Simulation summary

Task: estimate the HSE06 hybrid DFT result for cubic perovskite CsCaBr3 (Pm-3m).
Answer: computed E_gap 5.72 eV

Task: estimate the HSE06 hybrid DFT result for Tl2SrO2 (R-3m).
Answer: computed E_gap 2.41 eV

Task: estimate the r2SCAN+rVV10 result for silver cadmium indium selenide (Ag2Cd5In4Se12) (#4).
Answer: computed E_gap 0.92 eV

Q: What does HSE06 hybrid DFT give for PbBi2Po4 (#166)?
A: The computed E_gap is 0.25 eV.

Q: What does HSE06 hybrid DFT give for sodium beryllium fluoride (NaBe2F5) (#15)?
A: The computed E_gap is 10.36 eV.

Task: estimate the r2SCAN meta-GGA result for HgInGaTe4 (I-4).
Answer: computed E_gap 0.86 eV

Q: What does HSE06 hybrid DFT give for corundum-type Mg4Nb2O9?
A: The computed E_gap is 5.27 eV.

Q: What does r2SCAN+rVV10 give for KAsTe2 (#166)?
A: The computed E_gap is 1.03 eV.

Q: What does r2SCAN+rVV10 give for actinium tin bromide (AcSnBr) (#129)?
A: The computed E_gap is 0.00 eV.

Task: estimate the HSE06 hybrid DFT result for Ba4GeTe2 (#122).
Answer: computed E_gap 1.05 eV

Q: What does r2SCAN meta-GGA give for SrCu3Zn2 (P6/mmm)?
A: The computed E_gap is 0.00 eV.

Task: estimate the an optimally tuned hybrid with spin-orbit coupling result for cesium tin bromide (CsSn2Br5) (#140).
Answer: computed E_gap 3.85 eV
Measurements on it find a band gap of 3.3 eV (powder, diffuse reflectance).

Q: What does HSE06 hybrid DFT give for francium lanthanum oxide (FrLaO2) (#166)?
A: The computed E_gap is 3.84 eV.

Q: What does G0W0 with spin-orbit coupling give for BaAl2Te4 (P4/nbm)?
A: The computed E_gap is 2.64 eV.

Task: estimate the r2SCAN meta-GGA result for thallium(I) orthovanadate (#173).
Answer: computed E_gap 2.87 eV

Task: estimate the HSE06 hybrid DFT result for δ-uranyl oxide.
Answer: computed E_gap 3.25 eV
As measured, it has a band gap of 2.17 eV (experimental value quoted from Idriss).

Q: What does r2SCAN+rVV10 give for the Co-Cu-Be compound CoCu2Be2 (#139)?
A: The computed E_gap is 0.00 eV.

Q: What does HSE06 hybrid DFT give for GaSCl (#62)?
A: The computed E_gap is 4.20 eV.

Task: estimate the an optimally tuned hybrid with spin-orbit coupling result for Ag2HgI4 (I-4).
Answer: computed E_gap 2.66 eV
Experimentally, Ag2HgI4 (I-4) has a band gap of 2.45 eV (nanostructure, diffuse reflectance).

Q: What does HSE06 hybrid DFT give for LiSi5BO12 (#4)?
A: The computed E_gap is 7.53 eV.

Task: estimate the r2SCAN+rVV10 result for ordered Na0.5Li0.5F (#115).
Answer: computed E_gap 6.83 eV

Task: estimate the GW (G0W0@r2SCAN) result for Na3Y(BO3)2 (#14).
Answer: computed E_gap 6.97 eV

Task: estimate the HSE06 hybrid DFT result for Sr4Ge4SeS7 (#4).
Answer: computed E_gap 2.30 eV

Task: estimate the r2SCAN meta-GGA result for zinc molybdenum sulfide (ZnMo3S4) (#1).
Answer: computed E_gap 1.08 eV

Q: What does HSE06 hybrid DFT give for Cs3HgH4F (#140)?
A: The computed E_gap is 4.50 eV.

Q: What does GW (G0W0@r2SCAN) give for strontium niobium tungsten selenide (SrNb2WSe6) (#189) (start: r²SCAN)?
A: The computed E_gap is 1.52 eV.

Q: What does r2SCAN meta-GGA give for Sc5Rh4Cd7 (P4/mmm)?
A: The computed E_gap is 0.00 eV.

Task: estimate the G0W0 with spin-orbit coupling result for BaSrInNbO6 (F-43m).
Answer: computed E_gap 5.60 eV

Q: What does r2SCAN+rVV10 give for cesium mercury oxide (Cs2HgO2) (#139)?
A: The computed E_gap is 2.46 eV.

Q: What does HSE06 hybrid DFT give for Li2CaSbH (#123)?
A: The computed E_gap is 0.62 eV.

Task: estimate the DD-r2SCANH with spin-orbit coupling result for barium yttrium copper selenide (BaYCuSe3) (#63).
Answer: computed E_gap 2.00 eV

Task: estimate the DD-RSH-CAM with spin-orbit coupling result for tellurium dioxide (#43).
Answer: computed E_gap 5.63 eV
Experimentally, TeO2 (P41212) has an optical gap of 3.69 eV (from a Tauc plot for an indirect gap, at room temperature, by diffuse reflectance, on a powder).